Simulation summary

## La2MgSnO6 (P21/c), (11-3) surface
r²SCAN results
ionization energy: 6.19 eV

## Co3Ge2Mn (10-13) (No. 164)
r²SCAN results
surface energy: 1.62 J/m²

## GeSiZr (No. 63)
r²SCAN results
density: 6.07 g/cm³
energy above competing phases: 6 meV/atom
cohesive energy: 5.39 eV/atom
states at Fermi level: 0.20 per eV per atom

## Na3InS3 (C2/c)
r²SCAN results
shear modulus: 12 GPa
Young's modulus: 31 GPa

## InS3Si (No. 162)
HSE06 results
calculated least direct gap: 3.00 eV
calculated band gap with spin-orbit coupling: 2.56 eV
density: 3.13 g/cm³
energy above competing phases: 45 meV/atom

## CuAlTe2 (I-42d)
AMSET without the carriers' screening of phonons (r2SCAN's bands fitted to HSE06's, with spin-orbit coupling) results
Seebeck coefficient with 10¹⁹ electrons per cm³ at 600 K by AMSET: -342 μV/K
rate at which polar phonons scatter electrons in the pure crystal at 600 K: 32.1 per ps
share of polar phonons in the pure crystal's scattering of electrons at 600 K: 86 %

## Gd2O4Sr (No. 62)
HSE06, on the structure from r2SCAN, of the electrons alone, at long wavelengths results
birefringence in HSE06: 0.054
refractive index in HSE06: 1.964

## Ca3LiN5Si2 (No. 15)
r²SCAN results
shear modulus: 69 GPa
Young's modulus: 172 GPa

## La2O4 (No. 12)
r2SCANh results
volume: 15.4 Å³ per atom

## monazite lanthanum phosphate (011)
r²SCAN results
ionization energy: 7.21 eV

## In2Mg2SSe4 (No. 164)
HSEsol results
calculated band gap: 1.64 eV

## Zr5Si3B (P63/mcm)
r²SCAN results
density: 5.80 g/cm³
energy above competing phases: 79 meV/atom
cohesive energy: 6.28 eV/atom
states at Fermi level: 0.61 per eV per atom

## F8Mn3Tl2 (No. 166), wavelength: 193
HSE06 with independent particles, at long wavelengths results
long-wave refractive index by independent particles on HSE06's bands: 1.60
long-wave birefringence by independent particles on HSE06's bands: 0.020

## stannite-type CuInS4Zn2, element: S, hole: whole
r2SCAN, with a whole hole results
first inflection of the S K edge with a whole hole: 2471.2 eV
first peak of the S K edge with a whole hole: 2473.6 eV
cross-section at the first peak of the S K edge with a whole hole: 0.143 Mb
tallest peak of the S K edge with a whole hole: 2473.6 eV

## CdMg4Te5 (No. 156)
strained cells' stresses (r2SCAN+rVV10) results
longitudinal modulus, as AMSET was given it: 56 GPa

## HgMg4S5 (No. 160), temperature: 300, grain: 20, mass of: S, mass: 79.0
Boltzmann equation in the hybrid HSE06, with S's mass set to 79 results
share of the lattice thermal conductivity that is tunnelling between modes at 300 K by the Boltzmann equation in HSE06, with one element's mass changed: 1.90 %
share of the heat-carrying phonons' scattering that is by four-phonon collisions at 300 K by the Boltzmann equation in HSE06, with one element's mass changed: 18.8 %
free path beyond which half of the heat is carried at 300 K by the Boltzmann equation in HSE06, with one element's mass changed: 33.2 nm
lattice thermal conductivity along a at 300 K by the Boltzmann equation in HSE06, with one element's mass changed: 8.16 W/(m K)
lattice thermal conductivity along b at 300 K by the Boltzmann equation in HSE06, with one element's mass changed: 8.16 W/(m K)
lattice thermal conductivity along c at 300 K by the Boltzmann equation in HSE06, with one element's mass changed: 1.78 W/(m K)

## Ag2I4Te (110) (No. 12)
r2SCAN+rVV10 results
surface energy: 0.10 J/m²

## Zn3Ta2O8 (C2/c)
r²SCAN results
magnetic moment: 0.00 μB per atom

## K2Au7Cd12 (P-6)
r2SCAN, harmonic results
top of the phonon spectrum by r2SCAN: 150 cm⁻¹
lowest phonon among the waves that double the cell (negative if imaginary) by r2SCAN: 13 cm⁻¹
ratio of the lowest phonon gap's upper edge to its lower (1 if there is no gap) by r2SCAN: 1
root-mean-square displacement of Au along one axis at 0 K by r2SCAN: 0.04067 Å
mean frequency of Au's vibrations by r2SCAN: 71 cm⁻¹
mean force constant of Au by r2SCAN: 74 N/m

## Pb6Te5 (No. 12)
r2SCAN+rVV10 results
volume: 34.8 Å³ per atom

## AgCd2GaO4 (No. 121)
HSE06 results
magnetic moment: 0.00 μB per atom

## Rh3Cu2Sb (P-62m)
r²SCAN results
density: 10.96 g/cm³
energy above competing phases: 106 meV/atom
cohesive energy: 4.55 eV/atom
states at Fermi level: 0.55 per eV per atom

## TbS2 (terbium disulfide) (No. 129)
the free ion's multiplets results
free f ion's effective moment at 300 K: 9.7 μB

## BFeTb (001) (No. 62)
r²SCAN results
surface energy: 1.42 J/m²

## monazite-type yttrium phosphate
r²SCAN results
density: 4.49 g/cm³
energy above competing phases: 37 meV/atom
cohesive energy: 6.39 eV/atom
experiment: YPO4 (xenotime (zircon type), I41/amd): density 4.307 g/cm³ (299 K, X-ray density, X-ray diffraction)

## Lu3Sb2S (P-3m1)
r²SCAN results
volume: 25.0 Å³ per atom

## GeK2P2 (No. 72)
phonons at Γ and the response to a field (r2SCAN+rVV10) results
static permittivity, as AMSET was given it: 9.7
polar phonon's effective energy: 25 meV

## rock-salt InN (Fm-3m)
Boltzmann equation in r2SCAN results
share of the lattice thermal conductivity that is tunnelling between modes at 300 K by the Boltzmann equation in r2SCAN: 1.94 %
ratio of the best direction's lattice thermal conductivity to the worst's at 300 K by the Boltzmann equation in r2SCAN: 1.00
lattice thermal conductivity in its worst direction at 300 K by the Boltzmann equation in r2SCAN: 14.48 W/(m K)
mean width of the phonons, as a share of their frequency, at 300 K by the Boltzmann equation in r2SCAN: 4.61 %
mean lattice thermal conductivity at 300 K by the Boltzmann equation in r2SCAN: 14.48 W/(m K)
experiment: InN (wurtzite, P63mc): thermal conductivity 1 W/(cm K) (300 K)

## Fe6GeV (No. 160)
r²SCAN results
formation energy: -0.09 eV per atom

## Cu3PdSr4 (No. 187)
r²SCAN results
phonon-limited resistivity at 300 K along the best direction: 13.43 μΩ cm
ratio of the highest to the lowest resistivity by direction: 1.06
phonon-limited resistivity at 77 K by Ziman's formula in r2SCAN: 2.72 μΩ cm
rise of the phonon-limited resistivity with temperature at 300 K in r2SCAN: 0.347 % per K
Drude lifetime of the electrons at 300 K in r2SCAN: 26.5 fs
plasma energy in r2SCAN: 3.68 eV

## UCo (I213)
r²SCAN results
volume: 15.3 Å³ per atom
experiment: volume 16.05 Å³/atom (diffraction)

## As3Ge2Mg2P (No. 5)
r²SCAN results
volume: 23.9 Å³ per atom